DFT results

Calculations on Zr₂Cu₄ZnAl [P3̄m1] (at the lattice parameters of Zr₂Ni₄ZnAl) with DFT (r2SCAN) yield a mean nearest-neighbour distance of 2.503 Å and a Cu-site bond length averaged over the 11 nearest neighbours of 2.629 Å. With hybrid DFT (HSE06), we obtain for Ta₃Pb [Cmmm] (remark: doubtful) a D(E) averaged from about 0.4 eV below to about 0.4 eV above EF of 0.594 states/eV per atom. Calculations on Ba₂RuRhPb₂ [P4̄m2] with DFT (r2SCAN) yield a bulk modulus K of 36 GPa. Calculations on Ta₂Mo₂CN [Imm2] with DFT (r2SCAN) yield a formation energy per atom of -0.50 eV per atom. Calculations on Ti4N [Pm-3m] with DFT (PBEsol) yield a D(E) averaged from about 0.2 eV below to about 0.2 eV above EF of 0.937 states/eV per atom, a GH of 89.99 GPa, a modulus of elasticity (Hill average) of 229.4 GPa, a c11 of 281.1 GPa, a c12 of 114.0 GPa and a c44 of 94.58 GPa. Calculations on MgS [R3m] with hybrid DFT (HSE06) yield a computed min. direct gap of 4.527 eV. Calculations on Zr₅Cr [Cmmm] with AM05 yield a D(E) averaged from about 0.2 eV below to about 0.2 eV above EF of 1.617 states/eV per atom, a spin polarization near the Fermi level of -22.98 % and a maximum atom-resolved spin moment of 1.927 μB. With LMBJ, we obtain for Mg₃Zn₂Se₂Te₃ [R3m] ((101̄0) biaxial strain, ε∥ = +3%, ε⊥ = 0) a computed min. direct gap of 1.928 eV. Calculations on Zn₆SnO₈ [Fm3̄m] with PBEsol+U yield an atomic volume of 10.7 Å3/atom. With DFT (r2SCAN), we obtain for Ga4PBiSb2 [Pmm2] a D(E) averaged from about 0.2 eV below to about 0.2 eV above EF of 0.020 states/eV per atom. With DFT (r2SCAN), we obtain for ZrGe₂O₆ [Cm] a formation energy per atom of -2.39 eV per atom. With DFT (PBEsol), we obtain for In₂GaAlTe₄ [C2] a formation energy per atom of -0.23 eV per atom. Calculations on K₃Ta₂BiO₉ [P3̄m1] with optB88-vdW yield a computed min. direct gap of 1.973 eV. Calculations on RuB₂ [Pmmn] (under biaxial strain of -0.5% in the (100) plane) with DFT (r2SCAN) yield a longest center-to-vertex distance in the B coordination polyhedron of 1.878 Å and a strain along the (100) plane normal of 0.357 %. With DFT (r2SCAN), we obtain for Cd3ZnO4 [Pm] (+5.4% shear strain between [001] and [010]) a lowest q = 0 optical phonon frequency ν_opt (minus sign if imaginary) of 47.03 cm-1. With DFT (PBEsol), we obtain for MgCoGe [P4/nmm] (under biaxial strain of +0.75% in the (001) plane) an atomic volume of 15.2 Å3/atom. With DFT (PBEsol), we obtain for Pb₂Fe₂OS₂F₂ [I4/mmm] (under biaxial strain of -2% in the (001) plane) (remark: without LO-TO splitting) an ω_max(Γ) of 601 cm-1. In the lab, MgTe (P63mc) shows a volume of 32.42 Å³/atom (diffraction). With DFT (PBEsol), we obtain for wurtzite MgTe an atomic volume of 33.4 Å3/atom. With DFT (LDA), we obtain for Ca₄BiS₂Br [I4/mmm] (remark: doubtful) a CBM effective mass of 0.37 m_e. Calculations on LaHfPd2 [P4/mmm] with BEEF-vdW yield a D(E) averaged from about 0.2 eV below to about 0.2 eV above EF of 0.979 states/eV per atom. Calculations on CeCoIrGe₂ [I4̄m2] with PBEsol+SOC yield a D(E) averaged from about 0.2 eV below to about 0.2 eV above EF of 1.508 states/eV per atom, a maximum atom-resolved spin moment of 0.261 μB and a largest orbital moment magnitude on any atom of 0.298 μB. With DFT (LDA), we obtain for Y₅SbP₄ [Immm] a D(E) averaged from about 0.2 eV below to about 0.2 eV above EF of 0.137 states/eV per atom. With DFT (r2SCAN), we obtain for GeSn₁₀C [P3m1] (remark: without LO-TO splitting) an ω_max(Γ) of 523 cm-1. Calculations on MgCdZn₂Te₂S₂ [P2] with GW (G0W0 from r2SCAN) yield a computed band gap of 2.18 eV.